HSE06@PBE predicts that InNbO2Te2 [P21] has a computed smallest direct gap of 1.146 eV.

RPBE predicts that Zr2CN [P4/mmm] (P4/mmm ordered phase, 22% dissimilar pairs) has a density of states within about 0.4 eV of the Fermi level of 0.259 states/eV per atom.

r²SCAN gives SrCaPt10 [P6/mmm] a formation energy of -0.59 eV/atom.

r²SCAN predicts that PtSSe [C2] (remark: doubtful: it includes the strain energy of another functional's geometry) has a formation energy of -0.43 eV/atom.

vdW-DF-cx predicts that CoNi2Ge6 [Immm] (in the CoNi2Si6 lattice) has a computed band gap of 0.00 eV.

LDA predicts that manganese aluminum (MnAl) [Pm-3m] has a density of states within about 0.2 eV of the Fermi level of 1.060 states/eV per atom, a mean Fermi velocity of 2.732 10⁵ m/s, a spin polarisation near the Fermi level of -81.51 % and a largest spin moment on one atom of 1.690 μB. Experiment gives MnAl (τ, P4/mmm) an ordered moment of 1.94 μB (for Mn).

PBEsol gives MgCdGe2P4 [I-4] ((001) plane strained biaxially by +2.4%, remaining dimensions unchanged) an electron effective mass of 0.10 m_e.

PBE gives Co3Pt2Ni2 [I4/mmm] a magnetic moment of 1.02 μB/atom.

PET-OMat-S (machine-learned potential) gives TaNbCo4 [P-6m2] an elastic constant C44 of 76.34 GPa.

PBE predicts that Sr2TiVO6 [P4/mmm] has a magnetic moment of 0.08 μB/atom.

r2SCAN+rVV10 predicts that cubic boron arsenide [F-43m] has a volume of 13.6 Å³/atom. Experimentally, BAs (F-43m) has a volume of 13.63 Å³/atom (diffraction).

WC predicts that HfZr2S6 [P-3m1] has a computed band gap of 0.00 eV.

revTPSS gives MgCd2ZnO4 [Pm] an electron effective mass of 0.14 m_e.

PET-OMat-S (machine-learned potential) predicts that CuAu-type copper indium diselenide ((001) plane strained biaxially by +2%, remaining dimensions unchanged) (remark: without LO-TO splitting) has a highest zone-center phonon of 185 cm-1. As measured, unstrained CuInSe2 (I-42d) has a highest zone-centre phonon of 212 cm⁻¹ (unpolarised far-infrared reflectivity).

r2SCAN+D3(BJ) predicts that GaB3N2P2 [Cm] (remark: doubtful: it includes the strain energy of another functional's geometry) has a formation energy of -0.30 eV/atom.

rev-vdW-DF2 predicts that ScBN2 [P-6m2] (in the AlBN2 lattice) (remark: doubtful) has a density of states within about 0.4 eV of the Fermi level of 0.340 states/eV per atom.

PBE gives Li2ClI [R-3m] a volume of 22.2 Å³/atom.

PBE gives Sr2ZrPbO6 [P4/mmm] a density of 6.273 g/cm³, a mean distance to the nearest neighbour of 2.269 Å, a lattice constant a of 4.232 Å, a lattice constant c of 8.419 Å and a mean distance from the Pb site to its 6 nearest neighbours of 2.128 Å.

r2SCAN+D3(BJ) predicts that a nanosheet of AsSbSTe2 (+3.2% in-plane biaxial strain) (remark: doubtful) has an electron affinity of 5.20 eV.

HSE06 predicts that hexagonal GST has a computed band gap of 0.59 eV. In the lab, it shows an optical gap of 0.5 eV (hexagonal).

rSCAN predicts that Ru3WO8 [R-3] (+2.4% biaxial strain in the (0001) plane) has a density of states within about 0.4 eV of the Fermi level of 0.629 states/eV per atom.

PBE predicts that Pt2IrNiSi4 [Pm] has a density of states within about 0.2 eV of the Fermi level of 0.256 states/eV per atom.

PET-MAD-S 1.6 (machine-learned potential) predicts that CdMgAuSn [F-43m] has a volume of 21.2 Å³/atom.

r²SCAN gives MgZnO2 [R-3m] a computed band gap of 3.34 eV. In experiments on Mg0.5Zn0.5O (alloy), the band gap is 4.5 eV (film).

PBE predicts that Nb2CN [C2/m] (under biaxial strain of -1.5% in the (001) plane) has a longest distance from N to its first shell of neighbours of 2.298 Å and a strain normal to the (001) plane of 1.087 %.

LDA gives PbZnSSe [P3m1] (ε_[0001] = -3%, uniaxial) an energy relative to the unstrained cell of 1.270 meV/atom and a uniaxial stress, positive in tension of -0.593 GPa.

LDA gives GaBNP [P-6m2] a volume of 15.0 Å³/atom.

AM05 predicts that Sn2HfTiO6 [Fm-3m] (in the Pb2HfTiO6 lattice) has a computed smallest direct gap of 1.770 eV.

MACE-MPA-0+D3(BJ) (machine-learned potential) predicts that SnSi2C3 [I-4m2] has a volume of 12.0 Å³/atom.

rigid-ion Morse (force field) gives SnTi2O6 [C2] ((001) plane strained biaxially by +1.5%, remaining dimensions unchanged) (remark: doubtful: this method may have relaxed the cell to another structure than the given one) an energy relative to the unstrained cell of 4.888 meV/atom and a mean in-plane stress, positive in tension of 2.465 GPa.

PBE predicts that GeSi2 [I-4m2] (ε_[001] = -1%, uniaxial) has a hole mass (harmonic mean over directions) of 0.181 m_e.

PBEsol gives NiAs-type TiTe [P63/mmc] a density of states within about 0.2 eV of the Fermi level of 0.641 states/eV per atom.